MACE-MPA-0 (machine-learned potential) gives Co3NiGeSi3 [R3] an elastic constant C44 of 90.44 GPa.
rev-vdW-DF2 gives GeO [Cmc21] a volume of 15.1 Å³ per atom.
PET-OMat-S (machine-learned potential) predicts that monoclinic strontium zinc tungstate ((001) in-plane biaxial strain of -0.75%) has an energy relative to the unstrained cell of 0.729 meV/atom and a mean in-plane stress, positive in tension of -1.187 GPa.
PBEsol predicts that spinel zinc indate [Fd$\bar{3}$m] has a formation energy of -1.60 eV per atom.
PBEsol predicts that chromium(III) telluride [R$\bar{3}$] ((11$\bar{2}$0) in-plane biaxial strain of -0.5%) has a density of states within about 0.2 eV of the Fermi level of 0.357 states/eV per atom, a spin polarisation near the Fermi level of 66.23 %, a largest spin moment on one atom of 2.973 μB, an energy relative to the unstrained cell of 0.375 meV/atom and a mean in-plane stress, positive in tension of -0.461 GPa. Experiment gives Cr2Te3 (P-31c) an ordered moment of 2.78 μB (for Cr, the largest of three Cr sites, by neutron scattering, on a single crystal).
PET-OMat-S (machine-learned potential) predicts that CuAu-ordered GaInP2 [P-4m2] has a lowest optical phonon at the zone centre (negative if imaginary) of 75.15 cm⁻¹.
PBEsol predicts that Na$_3$V$_6$N$_{11}$ [P4bm] has a hole mass (harmonic mean over directions) of 1.663 m_e.
MACE-MPA-0 (machine-learned potential) predicts that Zn$_4$S$_3$O [P3m1] ((0001) in-plane biaxial strain of -1%) has an energy relative to the unstrained cell of 1.670 meV/atom and a mean in-plane stress, positive in tension of -1.497 GPa.
HSE06@PBE predicts that carbon dioxide [C2] ((001) in-plane biaxial strain of -4.5%, no out-of-plane cell relaxation) has a computed band gap of 10.24 eV.
vdW-DF2 gives Sr$_2$HfZrO$_6$ [Pmna] a volume of 14.7 Å³ per atom.
PBE predicts that hexavanadium tridecaoxide [C2/m] ((001) in-plane biaxial strain of -1%) has a volume of 11.5 Å³ per atom. Experimentally, unstrained V6O13 (C2/m) has a volume of 11.49 Å³/atom (diffraction).
PBE predicts that SnPbZr$_2$O$_6$ [Pmm2] (uniaxially strained by +1.5% along [010], zero transverse strain) has a mean electron effective mass of 0.38 electron masses.
PBE gives WMo$_3$N$_2$ [Imm2] ((100) in-plane biaxial strain of +1.6%) a density of states within about 0.2 eV of the Fermi level of 0.541 states/eV per atom, an energy relative to the unstrained cell of 11.04 meV/atom and a mean in-plane stress, positive in tension of 8.868 GPa.
WC predicts that Mg$_4$GeSiO$_8$ [P3m1] has a hole mass (harmonic mean over directions) of 3.443 m_e.
PBEsol predicts that Co5Cu [P-6m2] (remark: doubtful: it includes the strain energy of another functional's geometry) has a formation energy of 0.05 eV per atom.
PBEsol+U gives La2TiGaO6 [P4/mmm] (at 20 GPa) a net magnetic moment of 0.06 μB per atom.